DFT results

When P_Ge in a sheet of Al2GeI2 (1 of 7 replaced) is calculated with LDA, the E_vac − EF is 4.73 eV.
When Al3Ru2 (I4/mmm, no. 139) is calculated with SCAN, the electronic DOS in a window of about ±0.4 eV centered on the Fermi energy is 0.274 states/eV per atom.
We ran PBE+D3(BJ) on Al4AsSb3 (P-43m, no. 215) and found that its B0 is 58 GPa.
We ran LDA (VWN) on ReMoS4 (Pmmn, no. 59) and found that its electronic DOS in a window of about ±0.4 eV centered on the Fermi energy is 0.410 states/eV per atom.
We ran PET-MAD-S 1.6 (machine-learned potential) on Si4CSn3 (Pm, no. 6) and found that its cell volume per atom is 22.7 A^3/atom.
When Ge substituting for Al (site 2 of 3) in InAl3O6 (R3) (1 in 12) is calculated with PBEsol, the lattice parameter along the a axis is 4.990 Å, the c is 13.48 Å, the average of the 6 shortest interatomic distances from the doping site is 2.076 Å and the relative change in volume per atom is 2.261 %.
We ran PBEsol on the (0 1 0) surface of CuAg2Co (C2/m, no. 12) (5.4 Å thin film) and found that its average nearest-neighbour interatomic distance is 2.465 Å, its film thickness measured between the outermost atomic centers is 4.125 Å and its closest atom–atom distance is 2.173 Å.
We ran LDA on aluminum phosphate (I-4, no. 82) (with -1% equibiaxial strain applied parallel to (001)) and found that its calculated largest energy gap near the Fermi level is 5.709 eV and its calculated E_gap (HOMO-LUMO) is 5.709 eV. In experiments on unstrained AlPO4 (phase not stated), the optical gap is 8.1 eV.
When rhombohedral molybdenum disulfide is calculated with r2SCAN, the calculated Eg is 0.86 eV.
We ran BLYP on the (1 1 0) surface of antifluorite potassium hexachloroplatinate (Fm-3m, no. 225) (6.9 Å thin film) and found that its electron affinity (EA) is 4.45 eV.
We ran SevenNet-l3i5 (machine-learned potential) on the (10-10) surface of ScInGa2O6 (P-3m1) (5.7 Å film) and found that its γ_surf is 0.77 J/m2.
We ran PBE on the (1 0 0) surface of o-hafnium oxide (Pca21, no. 29) (7.9 Å thin film) and found that its electron affinity (EA) is 2.88 eV. As measured, HfO2 (phase not stated) has an electron affinity of 2.5 eV.
When the (100) surface of Li2AgCd (F-43m) (11.4 Å film) is calculated with PBEsol (remark: doubtful), the electronic DOS in a window of about ±0.2 eV centered on the Fermi energy is 0.395 states/eV per atom.
When V_C^{×} (next to 3 Nb and 3 W) in WNb2TaC2 (P3m1, no. 156) (24-atom cell, μi = μi(pure element)) is calculated with PET-OMAD-S (machine-learned potential), the E_f is 2.05 eV.
We ran r2SCAN on magnesium metavanadate (Amm2, no. 38) and found that its formation enthalpy is -2.60 eV atom⁻¹. Experiment gives MgV2O6 (C2/m) a formation enthalpy of -2200.5 kJ/mol, or -2.5341 eV/atom (298 K).
When V_S^{×} (next to 2 Nb and 1 W) in a sheet of ReWNbS6 (27 atoms/cell) is calculated with HSE06@PBE, the electron affinity (EA) is 4.22 eV.
We ran PBEsol on MgPbHfTiO6 (R3m) and found that its hole conductivity effective mass (directional harmonic mean) is 1.687 m0.
We ran PBEsol on the (11-20) surface of Ti2CO (R-3m, no. 166) (4.5 Å thin film) and found that its average nearest-neighbour interatomic distance is 2.067 Å, its film thickness measured between the outermost atomic centers is 3.109 Å and its closest atom–atom distance is 2.024 Å.
We ran MACE-MPA-0 (machine-learned potential) on Bi_Sn (site 2 of 2) in NbSn2TiS8 (P3m1, no. 156) (1 of 6 replaced) (remark: doubtful: it includes the strain energy of another functional's geometry) and found that its ΔE_sub is 1.30 eV.
We ran r2SCAN+D4 on the (11-20) surface of AlInN2 (R-3m, no. 166) (7.7 Å thin film) and found that its γ_surf is 2.37 J/m2.
We ran PBEsol on the (110) surface of CsKMnH6 (F-43m) (9.0 Å film) and found that its γ_surf is 0.15 J/m2.
When CdCl2-type CdBr2 (R-3m) is calculated with r2SCAN+D3(BJ), the formation enthalpy is -1.24 eV atom⁻¹. As measured, CdBr2 (R-3m) has a formation enthalpy of -316.2 kJ/mol (298 K).
We ran r2SCAN on NbTiO4 (Imm2, no. 44) and found that its formation enthalpy is -2.97 eV atom⁻¹.
When the (0001) surface of FeRu3 (P63/mmc) (10.4 Å film) is calculated with r2SCAN (remark: doubtful), the electronic DOS in a window of about ±0.2 eV centered on the Fermi energy is 1.255 states/eV per atom.
We ran PBEsol on the (10-10) surface of 4H-Ge (P63/mmc) (3.5 Å film, hydrogen-capped) and found that its electron affinity (EA) is 3.28 eV.
When V_As^{×} (next to 1 Al and 3 Ga) in AlGa2As3 (Cm, no. 8) (30 atoms/cell) is calculated with LDA (remark: doubtful), the total magnetic moment per cell is 0.000 Bohr magnetons and the maximum site-projected spin moment is 0.000 Bohr magnetons.
When a two-dimensional crystal of α-molybdenum trioxide (Pnma, no. 62) (layer count 2) is calculated with optB88-vdW, the VBM depth below vacuum is 8.73 eV. When MoO3 (Pnma) is measured, the ionisation energy is 9.5 eV.
We ran PBE+D3(BJ) on the (1 1 0) surface of SnSSe (Imma, no. 74) (10.6 Å thin film) and found that its electron affinity (EA) is 5.14 eV.
When a neutral Ga vacancy (next to 3 N and 1 P) in Ga2NP (R3m) (28-atom cell) is calculated with PBEsol, the mean outward displacement of first-shell atoms from the defect site is 0.251 Å and the maximum change in position of a host atom is 0.444 Å.
When Al_Zn in ZnCdSSe (Pmm2, no. 25) (25% Al doping, +2% biaxial strain in the (010) plane ({100} in the parent tetragonal cell)) is calculated with SCAN, the calculated largest energy gap near the Fermi level is 1.229 eV and the calculated E_gap (HOMO-LUMO) is 0.000 eV. In experiments on Cd0.5Zn0.5S0.5Se0.5 (wurtzite, P63mc), the band gap is 2.45 eV (film, 300 K, optical transmission).
When SnZn2Mg2SiO8 (Imm2, no. 44) is calculated with PBEsol+D3(BJ), the CBM effective mass is 0.28 m0.
We ran MACE-MPA-0 (machine-learned potential) on potassium bismuthate (R-3, no. 148) and found that its shear modulus (VRH average) is 20.76 GPa, its Hill-averaged Young's modulus is 54.04 GPa, its C11 is 95.31 GPa, its C12 is 47.22 GPa, its C13 is 16.74 GPa and its C33 is 70.59 GPa.